β-Si3N4 (P63/m), +0.75% biaxial strain in the (11-20) plane by PBE0@PBE => calculated direct band gap 6.638 eV [measured: unstrained Si3N4 (cubic spinel, Fd-3m): band gap = 4.8 eV (powder, soft X-ray absorption and emission spectroscopy)]
orthorhombic SiS2 (Ibam) by HSE => calculated direct band gap 4.168 eV